Calculated properties

At the DFT-r2SCAN level, monoclinic Cs<sub>2</sub>LiMn(CN)<sub>6</sub> [C2/m, no. 12] shows a formation enthalpy of -0.22 eV per atom.

According to r2SCAN+U, tetragonal MgCoFeO<sub>4</sub> [P4<sub>1</sub>22, no. 91] has a formation enthalpy of -1.93 eV per atom.

According to PBE0, PrPt [Pnma] has a formation enthalpy of -1.25 eV per atom. When PrPt (Cmcm) is measured, the formation enthalpy is -206.9 kJ/mol (298 K, high temperature calorimetry).

At the r2SCANh level, hexagonal titanium aluminum carbide 312 (Ti<sub>3</sub>AlC<sub>2</sub>) [P6<sub>3</sub>/mmc, no. 194] shows a formation enthalpy of -0.91 eV per atom.

At the DFT-r2SCAN level, monoclinic MgGa<sub>2</sub>V<sub>3</sub>O<sub>8</sub> [C2, no. 5] shows a formation enthalpy of -2.50 eV per atom.

At the MS2 level, zinc-blende InP [F-43m] shows a formation enthalpy of -0.22 eV per atom. Measurements on it find a formation enthalpy of -70.2 kJ/mol (from red phosphorus, at 298 K, by solution calorimetry in liquid tin).

At the r2SCAN+rVV10 level, PuNCl [R-3m] shows a formation enthalpy of -1.97 eV per atom.

According to DFT-r2SCAN, Ba5NbN4F2 [Amm2] has a formation enthalpy of -1.76 eV per atom.

At the r2SCAN+rVV10 level, monoclinic Ba<sub>6</sub>IrSe<sub>2</sub>I<sub>3</sub> [C2/m, no. 12] shows a formation enthalpy of -1.68 eV per atom.

At the HSE06, corrected for spin-orbit coupling level, Laves phase CsBi2 [Fd-3m] shows a formation enthalpy of -0.35 eV per atom.

At the DFT-r2SCAN level, triclinic CoPdTe<sub>6</sub> [P-1, no. 2] shows a formation enthalpy of -0.10 eV per atom.

According to r2SCAN+rVV10, Rb₃Ce₃USe₈ [R3̄m] has a formation enthalpy of -1.91 eV per atom.